Calculated properties

crystal & symmetry & system & theory & volume [Å³/atom] & observed \\
\hline
TeO2 & P42/mnm & - & SevenNet-0 (machine-learned potential) & 14.8 & volume = 14.50 Å³/atom (diffraction) \\
cadmium mercury zinc selenide (Cd$_3$HgZn$_2$Se$_6$) & #156 & +1.5% (0001) biaxial strain & PET-MAD-S 1.6+D3(BJ) (machine-learned potential) & 26.9 & - \\